Formula  Symmetry  Case  Functional  Remark  Result  lab value
ordered Cd0.5Zn0.5Te(100)  I-42d  -  r²SCAN+rVV10  -  surface energy 0.5 J/m²  -
Fe5Zn3  Cmmm  -  r2SCAN  -  volume 12 Å³ per atom  -
Na3Mg2SbS6  C2/m  -  r²SCAN+rVV10  -  formation energy -1.2 eV per atom  -
Ag3SbSe4  I-42m  -  HSE06+D3  -  calculated least direct gap 0.64 eV; calculated band gap with spin-orbit coupling 0.55 eV; density 5.98 g/cm³; energy above competing phases 60 meV/atom  -
Ag2Mo2O7  P-1  ion: Ag, by: vacancy, directions: 1  r²SCAN (on a learned potential's structures, which DFT didn't relax again where its forces were small, with any size correction from that potential's own relaxations)  here with no correction for the supercell's size  migration barrier for Ag by vacancies along the easiest path 0.43 eV  -
Ni6GaTe2  I4mm  -  r2SCAN  -  formation energy -0.2 eV per atom  -
Sc2SbI2  R-3m  -  r²SCAN+rVV10  -  formation energy -1.3 eV per atom  -
CuZn2GaTe4(110)  I-42m  -  r²SCAN+rVV10  -  semilocal electron affinity 3.82 eV; semilocal ionisation energy 5.00 eV  -
Rb2AlF5  P4/mmm  -  r2SCAN  -  formation energy -3.5 eV per atom  -
Y2Se  Cmcm  -  r²SCAN+rVV10  -  net magnetic moment 0.0 μB per atom  -
KLaO2  R-3m  -  r2SCAN  -  formation energy -2.9 eV per atom  -
NaV2O4  Pmmn  -  r²SCAN+U  -  volume 12 Å³ per atom  NaV2O4 (C2/c): volume = 11.58 Å³/atom (293 K, diffraction)
Tb2Co2Al(112)  Immm  -  r2SCAN  -  work function 3.6 eV  -
TaNb2O6  P4_2/mnm  -  r2SCAN  -  density 7.19 g/cm³; energy above competing phases 37 meV/atom; cohesive energy 7.02 eV/atom; states at Fermi level 0.24 per eV per atom  -
TiMo7S16  Cm  -  HSE06  -  calculated band gap 0.1 eV  -
PtAgBi2(10-10)  P-3m1  slab: large  r2SCAN  -  adsorption energy of H by r2SCAN -0.097 eV; adsorption energy of CO by r2SCAN -0.74 eV; adsorption energy of H less that of CO by r2SCAN 0.64 eV  -
double perovskite LiLa2RuO6  -  neutral V_O center  PBEsol  -  change of the net moment by a vacancy 1.08 μB  -
CaSnSe2(001)  P4/mmm  -  r²SCAN+rVV10  -  surface energy 0.5 J/m²  -
V3MoO6  R-3  -  r²SCAN+U  -  net magnetic moment 0.6 μB per atom  -
ZnInAsTe  R3m  -  r²SCANh  -  volume 28 Å³ per atom  -
Cu2CdGeTe4(001)  I-42m  -  RPBE  relaxed again to a volume 9% larger than its try's  adsorption energy of O by RPBE 1.425 eV; adsorption energy of OOH by RPBE 4.35 eV; adsorption energy of O less that of OOH by RPBE -2.92 eV  -
AlSiP3  Pnma  -  r²SCAN+rVV10  -  volume 18 Å³ per atom  volume = 17.61 Å³/atom (diffraction)
Ga2SnTe  I-42d  -  r²SCAN+rVV10  -  calculated least direct gap 0.38 eV  -
Ag16In15AsSe16S16(20-3)  C2  -  r2SCAN  -  surface energy 0.4 J/m²  -
TaS(0001)  P-6m2  -  r²SCAN+rVV10  -  work function 5.2 eV  -
Co3Ni5  P2/m  -  r2SCAN  -  density 9.22 g/cm³; energy above competing phases 17 meV/atom; cohesive energy 4.68 eV/atom; states at Fermi level 0.89 per eV per atom  -
HoAgTe2(100)  P-42_1m  -  r2SCAN  -  surface energy 0.5 J/m²  -
Hf3C2N  P-3m1  dilute solid solution of copper  r2SCAN  -  heat of solution of Cu 1.96 eV; heat of solution of Cu at saturation 2.20 eV; change of volume by one atom of Cu 9.9 Å³; excess of the heat at saturation over that from the element 0.23 eV  -
Pd2Pt3  I4/mmm  -  r2SCAN  -  shear modulus 63 GPa; Young's modulus 173 GPa  -
Cr  Pm-3n  dilute Rh solute  r2SCAN  -  change of volume by one atom of Rh on Cr's site 2.6 Å³  -
Ag2TiSe3  C2/m  -  DD-r²SCANH with spin-orbit coupling  -  calculated band gap 0.8 eV  -
chalcopyrite BeSnAs2  I-42d  -  r2SCAN  -  density 5.17 g/cm³; energy above competing phases -73 meV/atom; cohesive energy 3.43 eV/atom  -